Calculated properties

## Pr2Ni2I (P63/mmc)
r2SCAN results
cell volume per atom: 25.4 A^3/atom

## TiCoGa4Al (P4/mmm)
BEEF-vdW results
cell volume per atom: 15.6 A^3/atom

## Eu2PI (R-3m)
r²SCAN+rVV10 results
cell volume per atom: 31.0 A^3/atom
experiment: volume 32.98 Å³/atom (diffraction)

## Hg2SiO4 (Fddd)
r2SCAN results
cell volume per atom: 14.3 A^3/atom

## SrAuPb (F-43m)
r2SCAN results
cell volume per atom: 30.6 A^3/atom

## Mo3S6Br2 (Amm2)
r²SCAN+D4 results
cell volume per atom: 23.5 A^3/atom

## CsBa2Br5 (P2_1/c)
r²SCAN+rVV10 results
cell volume per atom: 36.7 A^3/atom
experiment: volume 37.36 Å³/atom (diffraction)

## bismuth sulfide chloride (BiSCl) (Pnma)
r²SCAN+rVV10 results
cell volume per atom: 26.7 A^3/atom
experiment: volume 25.79 Å³/atom (diffraction)